compound & space group & method & theoretical E_g (direct) [eV] & experimental value \\
\hline
cubic Hg3Se2Cl2 & I213 & HSE06 & 2.96 & band gap = 3.2 eV (diffuse reflectance) \\